HgPbSeTe in R3m / DFT (r2SCAN) / density 6.836 g/cm³ / mean distance to the nearest neighbour 2.844 Å / lattice constant a 4.430 Å / lattice constant c 26.35 Å / mean distance from the Pb site to its 4 nearest neighbours 3.130 Å
Fe6CAs2 in P-31m, at 10 GPa / HSE03 / net moment 1.73 μB/atom
fluorite CeO$_2$ / DFT (PBEsol) / Poisson's ratio (Hill average) 0.316 / longitudinal speed of sound in a polycrystal 6.428 km/s / transverse speed of sound in a polycrystal 3.334 km/s / elastic Debye temperature 471.2 K; vs measured: Poisson's ratio 0.311 (cubic), longitudinal speed of sound 6.357 km/s (cubic fluorite, ceramic, ultrasonic time of flight in Paris-Edinburgh press), transverse speed of sound 3.39 km/s (cubic fluorite, ceramic, ultrasonic time of flight in Paris-Edinburgh press), Debye temperature 455 K (polycrystal, calorimetric, T^3 term of the heat capacity below 10 K)
dolomite CaMgC2O6 in R-3, +1.6% uniaxial strain along [11-20], other dimensions held / DFT (PBEsol) / static permittivity 8.1; vs measured: unstrained CaMgC2O6 (dolomite, R-3): static permittivity 8
Co2In3 in P-3m1 / PET-OMat-S (machine-learned potential) (remark: without LO-TO splitting) / top optical phonon 216 cm-1
Ca2Au3Ga in R-3m / DFT (PBEsol) / volume 20.2 Å³/atom
In$_2$O$_3$ in Pbcn, shear strain of +2.4% between the [001] and [010] directions / HSE06@PBE / computed smallest direct gap 2.397 eV; vs measured: unstrained In2O3 (cubic bixbyite, Ia-3): optical gap 3.75 eV
PbHfN$_2$ in P4/nmm, at the lattice parameters of BaHfN$_2$ / MS2 / hole mass (harmonic mean over directions) 0.279 m_e
Tl$_3$NbO$_4$ in I$\bar{4}$2m / DFT (PBEsol) / mean electron mass 0.82 m_e
Al$_3$B$_4$N$_7$ in R3m, [11$\bar{2}$0] axis strained by +1%, remaining dimensions unchanged / PET-MAD-S 1.6 (machine-learned potential) / energy relative to the unstrained cell 1.230 meV/atom / uniaxial stress, positive in tension 4.878 GPa
C$_4$H$_5$F$_3$O$_3$ in P$\bar{1}$, pressurized to 6 GPa / r2SCAN+D3(BJ) (remark: doubtful) / mean electron mass 4.36 m_e
Mg$_2$Nb$_2$Sc in I4/mmm / DFT (PBEsol) / energy of formation 0.18 eV/atom
RuNi$_3$Co$_3$Al in R3m / DFT (r2SCAN) / energy of formation -0.03 eV/atom
Ge$_2$SnSiO$_8$ in Pmmm, +2% strain applied along the [001] axis / DFT (r2SCAN) / computed band gap 2.19 eV
FePdAl$_2$ in P4/mmm, at the lattice parameters of FeNiAl$_2$ / r2SCAN-L / computed band gap 0.00 eV
CuMnOF3 in P21 / PBE+U / lattice constant a 5.226 Å / lattice constant b 4.898 Å / lattice constant c 6.423 Å / β of the conventional cell 111.5 °
InGa$_2$TeSe$_2$ in P3m1 / PET-OMAD-S+D3(BJ) (machine-learned potential) / bulk modulus 36 GPa
Nb$_{10}$Mo in C2/m / DFT (LDA) / density of states within about 0.4 eV of the Fermi level 1.301 states/eV per atom
Sr$_3$Al$_3$Ge$_2$TaO$_{14}$ in P321 / SevenNet-0+D3(BJ) (machine-learned potential) / lowest optical phonon at the zone centre (negative if imaginary) 70.04 cm⁻¹
Lu$_2$Cu$_2$SrPbTe$_6$ in Amm2 / MS-PBEl (remark: doubtful: it includes the strain energy of another functional's geometry) / energy of formation -0.93 eV/atom
ZrPt$_5$Ag$_2$ in I4/mmm / EAM (force field) / elastic constant C44 41.45 GPa / Poisson's ratio (Hill average) 0.415 / longitudinal speed of sound in a polycrystal 3.460 km/s / transverse speed of sound in a polycrystal 1.321 km/s / elastic Debye temperature 176.0 K
Cu$_2$HgSnSe$_2$S$_2$ in Fmm2, (001) plane strained biaxially by +1.6% / DFT (r2SCAN) (remark: doubtful: the gap is so narrow that the bands may be crossed or inverted) / computed smallest direct gap 0.096 eV
ZrRuCoGe in F$\bar{4}$3m / DFT (r2SCAN) / energy of formation -0.48 eV/atom
C$_{12}$H$_{16}$CdN$_2$S$_8$ in C2/m, (010) plane strained biaxially by -1.6% / r2SCAN+D3(BJ) / lattice constant a 16.41 Å / lattice constant b 8.052 Å / lattice constant c 9.192 Å / density 1.765 g/cm³ / mean distance to the nearest neighbour 1.312 Å / shortest distance from N to its first shell of neighbours 1.331 Å
Cu$_2$HgTiS$_4$ in I$\bar{4}$2m, +2.25% strain applied along the [100] axis / hybrid DFT (HSE06) / volume 20.5 Å³/atom
tetragonal RbSrCl3 in No. 127 / vdW-DF-cx / mean electron mass 0.44 m_e
K$_2$LiMnH$_6$ in P$\bar{3}$m1 / r2SCAN+rVV10 / net moment 0.20 μB/atom
Mn3FeAl4 in P4/mmm / PBEsol+SOC / density of states within about 0.2 eV of the Fermi level 0.747 states/eV per atom / largest spin moment on one atom 2.016 μB / largest orbital moment on one atom, in size 0.049 μB
Zr$_2$Si in I4/mcm / rVV10 / computed band gap 0.00 eV; vs measured: band gap 0 eV (tetragonal, metallic, no gap)
Ti$_3$B$_2$O in Immm / r2SCAN-L (remark: doubtful: it includes the strain energy of another functional's geometry) / energy relative to the C2/m order -21.05 meV/atom
Hf6InGaN in P3m1 / DFT (r2SCAN) / lattice constant a 6.210 Å / lattice constant c 5.080 Å / density 12.43 g/cm³ / mean distance to the nearest neighbour 2.418 Å
Sn$_2$TiO$_4$ in P4$_2$/mbc, -1.5% strain applied along the [110] axis / DD-RSH-CAM / computed smallest direct gap 2.208 eV; vs measured: Sn2TiO4 (P42/mbc): optical gap 1.5 eV (roughly, the onset of the photovoltage, at an unstated temperature, by surface photovoltage spectroscopy, on a powder)